Formula & Space group & System & Functional & Remark & Result & measured \\
\hline
tetragonal ordered CdSe$_{0.8}$Te$_{0.2}$ & I$\bar{4}$m2, No. 119 & - & DFT (PBE) & - & energy of formation -0.6 eV/atom & - \\
rhombohedral alumina & R$\bar{3}$, No. 148 & $\mathrm{V_{Al}}^{×}$ defect (site 2 of 3), 40-atom supercell & DFT (LDA) & - & calculated widest gap near the Fermi level 5.590 eV; calculated gap between filled and empty levels 0.021 eV & undoped Al2O3 (phase not stated): band gap 8.8 eV (direct) \\
rutile-type calcium bromide & - & (0 0 1)-oriented surface, 11.0 Å thin film & DFT (PBE) & - & electron affinity 2.2 eV & - \\
beta-H$_{2}$CoO$_{2}$ & - & two-dimensional (2D) nanosheet, 2 ML & rev-vdW-DF2 & - & work function 2.2 eV & - \\
AuIn2 & Fm-3m & (110) surface, 9.2 Å film & DFT (PBEsol) & doubtful & density of states within about 0.2 eV of the Fermi level 0.394 states/eV per atom & - \\
willemite-II Si3N4 & I-43d & - & LAK & - & calculated widest gap near the Fermi level 5.183 eV; calculated gap between filled and empty levels 5.183 eV & Si3N4 (amorphous): band gap 5.0 eV (stoichiometric) \\
TiNb2CN2 & I4mm & neutral Ti vacancy, 30-atom cell, from the pure elements & DFT (PBE) & - & defect formation energy 2.8 eV & - \\
monoclinic ordered TiGe$_{0.5}$Si$_{1.5}$ & C2, No. 5 & $\mathrm{V_{Ti}}^{×}$ defect (next to 3 Ge and 7 Si), 36-atom supercell, elemental reference states & DFT (PBE) & - & defect formation energy 3.6 eV & - \\
CdO & Fm-3m & (001) surface, 7.1 Å film & DFT (PBEsol) & - & density of states within about 0.2 eV of the Fermi level 0.069 states/eV per atom & - \\
trigonal S3 Se1 Ta1 W1 & P3m1, No. 156 & $\mathrm{V_{S}}^{×}$ defect (site 1 of 3), 24-atom supercell & DFT (PBE) & doubtful & density of states within about 0.4 eV of the Fermi level 0.393 states/eV per atom & - \\
tetragonal indium monotelluride & I4/mcm, No. 140 & (1 0 1)-oriented surface, 10.7 Å thin film & DFT (LDA) & - & work function 4.5 eV & - \\
trigonal Cd1 S6 Zn5 & P3m1, No. 156 & $\mathrm{Cl_{S}}$ defect (site 1 of 6), 1 in every 18 substituted & vdW-DF-cx & doubtful: it includes the strain energy of another functional's geometry & substitution energy 1.5 eV & - \\
orthorhombic Cl4 Mn1 Na2 & Pbam, No. 55 & - & DFT (PBEsol) & - & lattice constant a 6.885 Å; lattice constant b 11.75 Å; lattice constant c 3.806 Å; density 2.617 g/cm³; mean distance to the nearest neighbour 2.577 Å; shortest distance between two atoms 2.454 Å & a = 6.93, b = 11.86, c = 3.86 Å (diffraction, on the paper's own axes), density 2.53 g/cm³ (Sr2PbO4 type, single crystal, flotation in toluene) \\
L12 TaCo3 & Pm-3m & - & DFT (PBE) & - & lattice constant a 3.640 Å; density 12.32 g/cm³; mean distance to the nearest neighbour 2.574 Å; shortest distance between two atoms 2.574 Å & a = 3.61 Å (α cP4), density 12.25 g/cm³ (α, Cu3Au type, X-ray density, metastable phase, X-ray diffraction) \\
CdZnSe2 & R3m & (11-20) surface, 8.3 Å film & DFT (r2SCAN) & - & surface energy 0.3 J/m2 & - \\
tetragonal iron selenide & P4/nmm, No. 129 & two-dimensional (2D) nanosheet, 3 ML & DFT (PBEsol) & doubtful & density of states within about 0.2 eV of the Fermi level 0.743 states/eV per atom & - \\
monoclinic Br1 Cl1 V1 & Cm, No. 8 & - & r²SCAN+D3(BJ) & - & largest spin moment on one atom 2.422 μB & - \\
ZrTiO4 & P2/c & (001) surface, 10.3 Å film & vdW-DF-C09 & - & ionization energy 6.0 eV & - \\
1T-tantalum disulfide & - & - & PBE+D3(BJ) & - & lattice constant a 3.328 Å; lattice constant c 5.774 Å; density 7.349 g/cm³; mean distance to the nearest neighbour 2.467 Å; mean spacing of the layers 5.774 Å & a = 3.36, c = 5.9 Å (1T, 298 K, powder X-ray diffraction), density 7.1 g/cm³ (1s, pycnometry) \\
tetragonal ordered Zr$_{0.5}$Ti$_{0.5}$CoSb & P$\bar{4}$m2, No. 115 & - & DFT (r2SCAN) & - & density 7.826 g/cm³; mean distance to the nearest neighbour 2.575 Å; mean distance from Ti to its 4 nearest neighbours 2.557 Å; mean distance from Zr to its 4 nearest neighbours 2.611 Å & - \\
rhombohedral La1 O2 Rb1 & R$\bar{3}$m, No. 166 & (11$\bar{2}$0)-oriented surface, 3.8 Å thin film & PBE+D3 & - & ionization energy 3.3 eV & - \\
trigonal Cd1 Hg1 S3 Zn1 & P3m1, No. 156 & $\mathrm{Mn_{Zn}}$ defect, biaxially strained by +2% in the ordered crystal's own (0001) plane, 1 out of 4 & DFT (PBE) & - & lattice constant a 4.170 Å; lattice constant c 9.927 Å; mean distance from the doped site to its 4 nearest neighbours 2.479 Å; change in volume per atom 0.065 % & - \\
tetragonal ordered PbTe$_{0.5}$S$_{0.5}$ & P4/mmm, No. 123 & $\mathrm{Te_{Pb}}^{×}$ defect (next to 2 S and 4 Te), 32-atom supercell & DFT (PBEsol) & - & mean outward shift of the defect site's first shell of neighbours 0.020 Å; largest shift of a host atom 0.205 Å & - \\
rutile ruthenium dioxide & - & $\mathrm{N_{O}}$ defect, 1 in every 16 substituted & DFT (PBE) & - & density of states within about 0.4 eV of the Fermi level 0.633 states/eV per atom & - \\